First-principles data

1. Ag2LiSbS4 (I-4): SOGGA11 (remark: without LO-TO splitting) highest Γ-point phonon frequency 336 cm⁻¹
2. Al3P2As (I-4m2), (110)-plane biaxial strain: -0.5%: DFT-PBEsol (remark: without LO-TO splitting) highest Γ-point phonon frequency 437 cm⁻¹
3. KSbTe2 (R-3m): DFT-PBEsol (remark: without LO-TO splitting) highest Γ-point phonon frequency 157 cm⁻¹
4. AlVO2 (R-3m): DFT-PBEsol (remark: without LO-TO splitting) highest Γ-point phonon frequency 637 cm⁻¹
5. RuY2Si (Amm2): PET-OMAD-S (machine-learned potential) (remark: without LO-TO splitting) highest Γ-point phonon frequency 342 cm⁻¹
6. TiTeSe2S2 (P-1), +1.2% biaxial strain in the (100) plane: r2SCAN+D3(BJ) (remark: without LO-TO splitting) highest Γ-point phonon frequency 318 cm⁻¹
7. RbNa2Sc3Te6 (Cm): DFT-r2SCAN (remark: without LO-TO splitting) highest Γ-point phonon frequency 248 cm⁻¹
8. Ag2BeGeS4 (I-4), +2.25% [110]/[001] shear strain: DFT-PBEsol (remark: without LO-TO splitting) highest Γ-point phonon frequency 529 cm⁻¹
9. Al2CaB2O7 (R32), P = 4 GPa: DFT-PBEsol (remark: without LO-TO splitting) highest Γ-point phonon frequency 1300 cm⁻¹
10. BaSrAg2P2 (P-3m1): DFT-r2SCAN (remark: without LO-TO splitting) highest Γ-point phonon frequency 229 cm⁻¹
11. Li2NaAs (Fm-3m): DFT-PBEsol (remark: without LO-TO splitting) highest Γ-point phonon frequency 331 cm⁻¹
12. HfTi2GeO8 (Cmmm): DFT-PBEsol (remark: without LO-TO splitting) highest Γ-point phonon frequency 801 cm⁻¹
13. Zn3Cd2SnTe6 (P3m1): DFT-HSE06 (remark: without LO-TO splitting) highest Γ-point phonon frequency 180 cm⁻¹
14. BaSi2 (P6/mmm), (11-20)-plane biaxial strain: -1%: DFT-PBEsol (remark: without LO-TO splitting) highest Γ-point phonon frequency 436 cm⁻¹ [measured: BaSi2 (orthorhombic, Pnma): highest zone-centre phonon = 486 cm⁻¹ (film, Raman microscopy)]
15. NiLaMgSi2 (I-4m2): MACE-MPA-0 (machine-learned potential) (remark: without LO-TO splitting) highest Γ-point phonon frequency 382 cm⁻¹
16. CrTi4 (I4/m), at the lattice parameters of V4Cr: SevenNet-l3i5 (machine-learned potential) (remark: without LO-TO splitting) highest Γ-point phonon frequency 287 cm⁻¹
17. Al3AsSb2 (Pmm2): PET-OMat-S+D3(BJ) (machine-learned potential) (remark: without LO-TO splitting) highest Γ-point phonon frequency 359 cm⁻¹
18. CuInPbTe3Se (P1), on the lattice of CuInSnTe3Se: DFT-r2SCAN (remark: without LO-TO splitting) highest Γ-point phonon frequency 194 cm⁻¹
19. InB3P4 (P-4m2): DFT-PBEsol (remark: without LO-TO splitting) highest Γ-point phonon frequency 729 cm⁻¹
20. β-Co2As2O7, P = 15 GPa: HISS (remark: doubtful: the cells may be in different spin or electronic states, so their differences needn't come from the stated change; without LO-TO splitting) highest Γ-point phonon frequency 1141 cm⁻¹
21. Al3PdZr3Ge2 (P-62m): PET-OMat-S (machine-learned potential) (remark: without LO-TO splitting) highest Γ-point phonon frequency 326 cm⁻¹
22. Cu4YMg (F-43m), at the lattice parameters of MgYCo4: DFT-r2SCAN (remark: without LO-TO splitting) highest Γ-point phonon frequency 296 cm⁻¹
23. Zn4PdY (R3m): SevenNet-l3i5 (machine-learned potential) (remark: without LO-TO splitting) highest Γ-point phonon frequency 260 cm⁻¹
24. Co3ScB2 (P6/mmm), +1% axial strain in the [11-20] direction: DFT-HSE06 (remark: without LO-TO splitting) highest Γ-point phonon frequency 655 cm⁻¹
25. AgSr6N (C2/m): PET-MAD-S 1.6 (machine-learned potential) (remark: without LO-TO splitting) highest Γ-point phonon frequency 276 cm⁻¹
26. W6GeSi (Pm-3): DFT-PBEsol (remark: without LO-TO splitting) highest Γ-point phonon frequency 309 cm⁻¹
27. AgZn5Si (P4/mmm): PET-OMat-S (machine-learned potential) (remark: without LO-TO splitting) highest Γ-point phonon frequency 263 cm⁻¹
28. AlInSc3N5 (Imm2): DFT-HSE06 (remark: without LO-TO splitting) highest Γ-point phonon frequency 710 cm⁻¹
29. hexagonal ZrO, +3.6% [0001]/[1-100] shear strain: PET-OMat-S (machine-learned potential) (remark: without LO-TO splitting) highest Γ-point phonon frequency 542 cm⁻¹
30. TaAg2Ga3 (P4mm), on the lattice of TaAg2Al3: DFT-r2SCAN (remark: without LO-TO splitting) highest Γ-point phonon frequency 212 cm⁻¹
31. TlLiCa3O4 (Cm): MACE-MPA-0 (machine-learned potential) (remark: without LO-TO splitting) highest Γ-point phonon frequency 505 cm⁻¹
32. Pb2SeTe (P4/nmm), +1.6% biaxial strain in the (001) plane: PET-OMat-S (machine-learned potential) (remark: without LO-TO splitting) highest Γ-point phonon frequency 123 cm⁻¹